DFT results

crystal	symmetry	case	functional	remark	net magnetization [Bohr magnetons per atom]	experiment
Fe4SbP	P4mm	on the lattice of Fe4AsP	PW91	-	0.00	-
NiO	Fm-3m	on the lattice of MnO	RPBE	-	0.99	-
Ni3Sb	R-3m	on the lattice of Ni3Ru	DFT (PBEsol)	-	0.18	-
MnPSe$_{3}$	#12	-	rev-vdW-DF2	-	0.91	-
LaMn$_{7}$O$_{12}$	#12	-	r2SCAN meta-GGA	-	1.40	net moment 0.2 μB/atom (a remanent moment, at a low temperature, by magnetisation measurements, on a polycrystal)
Li$_{2}$Fe$_{2}$PAs	#99	ferromagnetic (001) sheets with alternating magnetization	LAK	-	0.00	-
Fe2Tc2O7	I41/amd	-	PBE+U	-	0.00	-
Mn$_{2}$Co$_{4}$GaSi	#166	-	DFT (PBE)	-	1.13	-
CuGaO$_{2}$	#156	-	r2SCAN meta-GGA	-	0.05	-
PtNi$_{6}$	#166	ferromagnetic (11$\bar{2}$0) sheets with alternating magnetization	DFT (PBE)	-	0.00	-
Sn$_{2}$VSiGe$_{4}$	#6	at the lattice parameters of Sn$_{2}$PbSiGe$_{4}$	r²SCAN+rVV10	-	0.16	-
NiMn	P4/mmm	+1.5% uniaxial strain along [001]	r2SCAN meta-GGA	-	0.00	-
Mn$_{6}$RuPdN$_{2}$	#123	+0.75% biaxial strain parallel to (001)	DFT (PBEsol)	doubtful	1.21	-
Eu$_{5}$Zn$_{2}$Ga$_{7}$	#63	-	PBE+U	-	2.55	-
EuSnN2	P3m1	-	DFT (PBE)	-	1.66	-
MnIrNiIn	F-43m	-	DFT (PBEsol)	-	1.10	-
ScVZn$_{2}$	#123	sheared by +3.6% between the [100] and [001] axes	DFT (PBEsol)	-	0.39	-
Co2VSi	Fm-3m	on the lattice of Co2FeSi	DFT (PBE)	-	0.72	-
Ti$_{2}$TaVS$_{8}$	#35	+1.5% biaxial strain parallel to (100)	r2SCAN meta-GGA	-	0.15	-
VReS2Te2	P-6m2	-	DFT (PBEsol)	-	0.14	-
Ti$_{3}$AlN$_{4}$	#221	at the lattice parameters of Sc$_{3}$AlN$_{4}$	LAK	-	0.00	-
PtMn$_{3}$	#221	-	DFT (PBE)	not the ground state	0.51	-
IrCoAl2	P4/mmm	-	vdW-DF-C09	-	0.04	-
NaNiO$_{2}$	#2	at the lattice parameters of NaMnO$_{2}$	PBE+U	-	0.00	-
MnVCrO$_{4}$	#15	-	PBE+U	-	0.00	-
SrCo$_{2}$	#227	at the lattice parameters of SrRh$_{2}$	r2SCAN meta-GGA	-	0.95	-
CaFe$_{10}$Si$_{2}$	#129	-	DFT (PBE)	-	1.66	-
MnVAs$_{2}$Br$_{2}$	#6	-	DFT-LDA	-	0.63	-
MgMnGe	#129	uniaxial strain ∥ [001]: -2.25%, transverse dimensions constant	LAK	-	1.09	-
Mn$_{2}$ZrTiO$_{6}$	#146	+1.5% biaxial strain parallel to (0001)	LAK	-	0.00	-
HfTaFe$_{4}$	#186	-0.75% biaxial strain parallel to (0001)	DFT (PBE)	doubtful	0.85	-
Mn$_{2}$SeTe	#21	uniaxial strain ∥ [001]: +2%	HSEsol	-	0.00	-